tungsten titanium oxide WTiO4 (I4_1md), ε_biax = +0.8% in the (001) plane by GGA-PBEsol -> volume 10.9 Å³ per atom
Mo4Cr7NbV2Ta2 (I-42m) by GGA-PBEsol -> volume 13.7 Å³ per atom
Fe2Rh5Pt (I4/mmm), -1.5% biaxial strain in the (001) plane by PET-OMat-S (machine-learned potential) -> volume 13.4 Å³ per atom
intermetallic UCoGa5 (P4/mmm), +3% axial strain in the [001] direction by HSE06 hybrid DFT -> volume 16.9 Å³ per atom [experiment: unstrained UCoGa5 (P4/mmm): volume = 17.24 Å³/atom (diffraction)]
ZrBa2S2Te2 (I4/mmm) by HSE06 hybrid DFT -> volume 31.5 Å³ per atom
ordered Cd0.5Zn0.5O (I4_1/amd), at 10 GPa by PET-MAD-S 1.6 (machine-learned potential) -> volume 10.8 Å³ per atom
intermetallic Zr3Ga4 (Immm) by GGA-PBEsol -> volume 18.3 Å³ per atom
NbZrSe3Te (Pm), ε_biax = -3% in the (001) plane by r2SCAN+rVV10 -> volume 23.7 Å³ per atom
BiLa4As2Te (P2/m) by GGA-PBEsol -> volume 31.1 Å³ per atom
C6H8B2Se4 (P-1) by HSE06+D3 -> volume 14.9 Å³ per atom
silver manganese titanium selenide AgMnTiSe4 (Imma) by r2SCAN meta-GGA -> volume 22.7 Å³ per atom
intermetallic Au2Bi3 (P6_3/mmc) by HSE06 hybrid DFT -> volume 27.3 Å³ per atom
ordered Sc0.2Al0.4Ga0.4N (Imm2) by PET-OMAD-S (machine-learned potential) -> volume 11.5 Å³ per atom
NbRuCu (I4mm) by SG4 -> volume 14.3 Å³ per atom
ordered Ga0.4Al0.6P (Cm) by rSCAN -> volume 20.5 Å³ per atom
intermetallic W2Ru4IrPt (P1) by GGA-PBEsol -> volume 14.1 Å³ per atom
Tl2PbCaSe2Cl2 (R3m) by r2SCAN+rVV10 -> volume 30.1 Å³ per atom
HfZrSiGe (P21/m) by GGA-PBEsol -> volume 17.5 Å³ per atom
intermetallic Ta3Ag2 (I4/mmm) by r2SCAN meta-GGA -> volume 17.5 Å³ per atom
monoclinic TaBiBa2O6, ε_biax = +3% in the (010) plane by r2SCAN meta-GGA -> volume 16.4 Å³ per atom
yttrium scandium gold silicide YScAu2Si2 (P3m1) by rev-vdW-DF2 -> volume 18.9 Å³ per atom
intermetallic Fe2CoMn3 (P2/m), at 12 GPa by MEAM (force field) -> volume 11.1 Å³ per atom
CoFe2Zn (P4mm) by r2SCAN meta-GGA -> volume 12.0 Å³ per atom
ordered Zr0.25Hf0.75Se2 (R-3m) by r2SCAN+rVV10 -> volume 26.0 Å³ per atom
ordered Mg0.5Zn0.5PbSe2 (I-4) by r2SCAN meta-GGA -> volume 30.9 Å³ per atom
RhBiSe (P213) by GGA-PBEsol -> volume 20.6 Å³ per atom
Nb2GaAl3 (R-3m) by PET-MAD-S 1.6 (machine-learned potential) -> volume 15.5 Å³ per atom
ZrNb2WC4 (C2/m) by SOGGA11 -> volume 11.4 Å³ per atom
calcium vanadium oxide CaV4O10 (Pmm2), magnetic ordering: ferromagnetic by GGA-PBEsol -> volume 12.8 Å³ per atom
Ge7Se6Te (C2/m), at 6 GPa by PET-OMat-S (machine-learned potential) -> volume 21.3 Å³ per atom
nickel gallium tin antimonide Ni4GaSn2Sb (I4/mmm) by GGA-PBEsol -> volume 16.6 Å³ per atom
CaYLi2Ga2 (P-3m1) by GGA-PBEsol -> volume 21.8 Å³ per atom